DFT results

orthorhombic Al1 As3 Ga2 (Imm2), +1.6% biaxial strain parallel to (001), zero out-of-plane strain
functional: CHGNet 0.3.0 (machine-learned potential)
remark: without LO-TO splitting
ω$_{max}$(Γ): 202 cm^-1

SiS2-type BeBr$_{2}$, -1.5% uniaxial strain parallel to [001]
functional: PBE+D3(BJ)
remark: without LO-TO splitting
ω$_{max}$(Γ): 596 cm^-1
measured: unstrained BeBr2 (Ibam): highest zone-centre phonon 585 cm⁻¹ (powder, Raman spectroscopy)

Ba2HfZrO6 (Fm-3m), on the lattice of Ba2ZrTiO6
functional: PBEsol
remark: without LO-TO splitting
ω$_{max}$(Γ): 897 cm^-1

trigonal ordered CdSe$_{0.5}$Te$_{0.5}$ (P3m1), -1.5% (0001) biaxial strain
functional: PBE
remark: without LO-TO splitting
ω$_{max}$(Γ): 167 cm^-1

monoclinic Cu5 Pt1 (C2/m)
functional: SevenNet-0 (machine-learned potential)
remark: without LO-TO splitting
ω$_{max}$(Γ): 236 cm^-1

rhombohedral Fe2 Nb3 V3 (R3m)
functional: PET-OMat-S (machine-learned potential)
remark: without LO-TO splitting
ω$_{max}$(Γ): 280 cm^-1

fluorite-type CoSi$_{2}$
functional: r2SCAN+rVV10
remark: without LO-TO splitting
ω$_{max}$(Γ): 355 cm^-1

tetragonal ordered Mg$_{0.5}$Cd$_{0.25}$Zn$_{0.25}$O (P4mm), uniaxially strained by +1.6% along [110], zero transverse strain
functional: MACE-MPA-0 (machine-learned potential)
remark: without LO-TO splitting
ω$_{max}$(Γ): 528 cm^-1

cubic Cu1 Zr1 (Pm$\bar{3}$m)
functional: r2SCAN
remark: without LO-TO splitting
ω$_{max}$(Γ): 155 cm^-1

tetragonal Bi1 N2 Th2 (I4/mmm)
functional: PBEsol
remark: without LO-TO splitting
ω$_{max}$(Γ): 547 cm^-1

hcp Ag (P6$_{3}$/mmc), -1.2% (0001) biaxial strain
functional: PET-OMAD-S (machine-learned potential)
remark: without LO-TO splitting
ω$_{max}$(Γ): 174 cm^-1

LiSrGaP2 (I-4m2), -2% uniaxial strain along [110]
functional: PBEsol
remark: without LO-TO splitting
ω$_{max}$(Γ): 463 cm^-1

rhombohedral ordered ZnSn$_{0.5}$Ge$_{0.5}$O$_{3}$ (R3)
functional: rigid-ion Morse (force field)
remark: without LO-TO splitting
ω$_{max}$(Γ): 809 cm^-1

rock-salt AlP
functional: r2SCAN
remark: without LO-TO splitting
ω$_{max}$(Γ): 224 cm^-1
measured: AlP (F-43m): zone-centre TO phonon 440.3 cm⁻¹

rhombohedral ordered Cd$_{0.5}$Hg$_{0.5}$S$_{0.5}$Te$_{0.5}$ (R3m), +3% (0001) biaxial strain
functional: PET-OMAD-S (machine-learned potential)
remark: without LO-TO splitting
ω$_{max}$(Γ): 250 cm^-1

cubic ordered Sn$_{0.625}$Si$_{0.375}$ (P$\bar{4}$3m)
functional: PBE
remark: without LO-TO splitting
ω$_{max}$(Γ): 314 cm^-1

zinc-blende CdTe (F$\bar{4}$3m)
functional: PBE+D3(BJ)
remark: without LO-TO splitting
ω$_{max}$(Γ): 142 cm^-1
measured: highest zone-centre phonon 141 cm⁻¹ (Raman scattering)

Ag6CSe (P-6m2)
functional: PET-MAD-S 1.6 (machine-learned potential)
remark: without LO-TO splitting
ω$_{max}$(Γ): 511 cm^-1

I1 Tl1, freestanding sheet
functional: rev-vdW-DF2
remark: without LO-TO splitting
ω$_{max}$(Γ): 85 cm^-1

A-type Y$_{2}$O$_{3}$
functional: PBEsol
remark: without LO-TO splitting
ω$_{max}$(Γ): 504 cm^-1
measured: Y2O3 (Ia-3): highest zone-centre phonon 592 cm⁻¹ (powder, Raman)

1T-TaSe$_{2}$, -1% (0001) biaxial strain
functional: rev-vdW-DF2
remark: without LO-TO splitting
ω$_{max}$(Γ): 266 cm^-1

rhombohedral Ca1 F4 Pb1 (R$\bar{3}$m), -1% (0001) biaxial strain
functional: PBEsol
remark: without LO-TO splitting
ω$_{max}$(Γ): 322 cm^-1

tetragonal Al2 Hf1 O6 Pb1 (P4/mmm)
functional: PBEsol
remark: without LO-TO splitting
ω$_{max}$(Γ): 857 cm^-1

hexagonal La2 O3 (P6/mmm)
functional: PBE
remark: without LO-TO splitting
ω$_{max}$(Γ): 554 cm^-1
measured: La2 O3 (P-3m1): highest zone-centre phonon 408 cm⁻¹ (single crystal, Raman spectroscopy)